La4Ti3O12 (space group R-3, no. 148), +1.2% (11-20) biaxial strain by r2SCAN meta-GGA → lattice constant c 26.53 Å, density 6.224 g/cm³, mean distance to the nearest neighbour 2.022 Å, shortest distance from Ti to its first shell of neighbours 1.864 Å, longest distance from Ti to its first shell of neighbours 2.127 Å, strain normal to the (11-20) plane -0.838 % [experiment: unstrained La4Ti3O12 (12R, R-3): a = 5.551, c = 26.178 Å]
Ba2GaVO6 (space group Fm-3m, no. 225) by DFT-LDA (remark: doubtful) → hole mass (harmonic mean over directions) 1.289 m_e
AuAsO2 (space group P21/m, no. 11) by optB88-vdW → volume 15.0 Å³/atom
CsLi2Bi (space group Pmmn, no. 59) by HSE06 hybrid DFT → formation energy -0.58 eV/atom
trigonal BaSi2 (space group P-3m1, no. 164), -0.75% (10-10) biaxial strain by HSE06 hybrid DFT → volume 25.1 Å³/atom [experiment: unstrained BaSi2 (P-3m1): volume = 25.20 Å³/atom (diffraction)]
CrTaF6 (space group Fm-3m, no. 225) by HSE06 hybrid DFT → magnetic moment 0.62 μB/atom
Rh5Ni (space group P4/mmm, no. 123), +1% [001] uniaxial strain by MACE-MPA-0 (machine-learned potential) → lowest optical phonon at the zone centre (negative if imaginary) 92.30 cm⁻¹
MgCu6In (space group P-6m2) by DFT (PBEsol) → bulk modulus 122 GPa
CdHg3SSeTe2 (space group Cm) by DFT (PBEsol) → volume 30.5 Å³/atom
Cs2NaCdF6 (space group Fm-3m, no. 225), +2.4% (001) biaxial strain by DFT (PBEsol) → volume 18.2 Å³/atom
IrSb (space group P63/mmc), +3.6% uniaxial strain along [1-100] by MACE-MPA-0 (machine-learned potential) (remark: without LO-TO splitting) → highest zone-center phonon 166 cm-1
Mg3Zn3S2Se4 (space group Cm, no. 8), +2% [010] uniaxial strain by r2SCAN meta-GGA → volume 23.5 Å³/atom
CaTlInBr3Cl (space group Cm, no. 8) by DFT-LDA (remark: doubtful: it relaxed to a cell whose proportions differ from the given one's by over 8%) → electron effective mass 0.55 m_e
Ni2AuAl (space group P4/mmm) by DFT-LDA → calculated band gap 0.00 eV
ZrIr7 (space group Fm-3m, no. 225) by MACE-MPA-0 (machine-learned potential) → bulk modulus 334 GPa
AlScIn2N4 (space group C2/m) by DFT (PBEsol) → hole mass (harmonic mean over directions) 0.480 m_e, shear modulus (Hill average) 118.4 GPa, Young's modulus (Hill average) 296.6 GPa, Poisson's ratio (Hill average) 0.253, longitudinal speed of sound in a polycrystal 7.341 km/s